First-principles data

DFT (PBEsol) predicts that RuCoNi (space group I4mm) (on the lattice of FeCoNi) has a ρλ perpendicular to the c-axis of 3.959 10⁻¹⁶ Ω m² and a c-axis resistivity–mean free path product of 6.611 10⁻¹⁶ Ω m². PET-MAD-S 1.6 (machine-learned potential) gives ordered Sn0.125Si0.875 (space group P3m1) a V/N of 22 Å³ per atom. DFT-LDA gives α-GeS a V/N of 19 Å³ per atom. Experimentally, GeS (Pnma) has a volume of 20.48 Å³/atom (diffraction). PET-OMAD-S (machine-learned potential) predicts that TaNb4N5 (space group R-3m) has a V/N of 10 Å³ per atom. DFT-LDA gives PbSiAsSb (space group R3m) (remark: without LO-TO splitting) a top zone-centre optical mode of 430 cm⁻¹. DFT (PBEsol) gives NaBiS2 (space group Cccm) (remark: doubtful) an electron band mass of 0.20 m₀. DFT-LDA gives Mo2PtAg (space group Pmm2) (-3.6% uniaxial strain along [010]) a lattice parameter a of 2.718 Å, a lattice parameter b of 4.324 Å, a lattice parameter c of 5.027 Å, a calculated density of 13.91 g/cm3, an average distance from each atom to its closest neighbor of 2.657 Å and a distance from silver to the closest atom in its first coordination shell of 2.672 Å. DFT (r2SCAN) predicts that MgMn6Sn6 (space group P6/mmm) (+2% biaxial strain in the (0001) plane) has an electronic DOS in a window of about ±0.4 eV centered on the Fermi energy of 0.566 states/eV per atom, a spin polarization around the Fermi energy of -23.47 % and a largest local spin magnetic moment μ_spin of 3.079 Bohr magnetons. Experiment gives unstrained MgMn6Sn6 (P6/mmm) an ordered moment of 2.32 μB (powder, for Mn, 2 K, neutron diffraction). DFT (r2SCAN) gives La2Al3Pb (space group Pmm2) an electronic DOS in a window of about ±0.2 eV centered on the Fermi energy of 0.385 states/eV per atom. DFT (PBEsol) predicts that Ag2NiSn (space group Pm) (remark: without LO-TO splitting) has a top zone-centre optical mode of 201 cm⁻¹. DFT (PBEsol) predicts that ordered In0.5Al0.5Sb (space group Pmn2_1) has a lowest q = 0 optical phonon frequency ν_opt (minus sign if imaginary) of 28.19 cm⁻¹. DFT (PBEsol) gives AgIn (space group P-6m2) (-2% biaxial strain in the (11-20) plane) (remark: doubtful) a ΔE vs. the undeformed cell of 4.801 meV per atom. DFT (PBEsol) gives ordered Ge0.375Si0.625 (space group P3m1) (-1.5% biaxial strain in the (0001) plane) a lowest q = 0 optical phonon frequency ν_opt (minus sign if imaginary) of 60.89 cm⁻¹. HSE06@PBE predicts that SnPt2S6 (space group P-31m) (+1% biaxial strain in the (0001) plane) has a calculated bandgap energy of 1.3 eV. PBE+U predicts that CsLiWO4 (space group F-43m) has a V/N of 22 Å³ per atom. DFT (PBEsol) gives sinoite (Si2N2O) (-1% biaxial strain in the (001) plane) (remark: without LO-TO splitting) a top zone-centre optical mode of 1069 cm⁻¹. rSCAN predicts that Au3In (space group P-3m1) (remark: doubtful) has an electronic DOS in a window of about ±0.2 eV centered on the Fermi energy of 0.281 states/eV per atom. revTPSS gives W2C (space group P-31m) a calculated bandgap energy of 0.0 eV. In the lab, W2C (hexagonal) shows a band gap of 0 eV (a metal, no gap). DFT (PBEsol) predicts that LaLuGa2S6 (space group P4/mmm) has a V/N of 20 Å³ per atom. MACE-MPA-0 (machine-learned potential) gives β-MnO2 (-1.5% biaxial strain in the (100) plane) a ΔE vs. the undeformed cell of 3.183 meV per atom and a mean in-plane stress σ∥ (positive = tensile) of -3.393 GPa. DFT (PBE) predicts that Mg2PCl (space group R3m) has a calculated bandgap energy of 0.3 eV. PET-OMat-S (machine-learned potential) gives L10 FePt (space group P4/mmm) (+1% biaxial strain in the (001) plane) a V/N of 13 Å³ per atom. Experimentally, unstrained FePt (P4/mmm) has a volume of 13.70 Å³/atom (diffraction). DFT (PBE) gives Na2BiNbO6 (space group R-3) (at 2 GPa) a V/N of 13 Å³ per atom. DFT (PBEsol) predicts that FeCoNi2 (space group R-3m) (-1.5% biaxial strain in the (0001) plane) has an electronic DOS in a window of about ±0.2 eV centered on the Fermi energy of 1.004 states/eV per atom, a mean Fermi speed of 3.217 10⁵ m/s, a spin polarization around the Fermi energy of -61.18 %, a largest local spin magnetic moment μ_spin of 2.345 Bohr magnetons, a ΔE vs. the undeformed cell of 8.208 meV per atom and a mean in-plane stress σ∥ (positive = tensile) of -7.779 GPa.